{"formula": "Cs2AgBiBr6 (CABB)", "sg": "No. 225", "case": "(111)-plane biaxial strain: +2%", "lab value": "unstrained Cs2AgBiBr6 (Fm-3m): highest zone-centre phonon = 177.3 cm⁻¹ (single crystal, multi-wavelength Raman spectroscopy)", "xc": "DFT (PBEsol)", "remark": "without LO-TO splitting", "highest phonon wavenumber at q = 0 (without LO–TO splitting) [1/cm]": 170}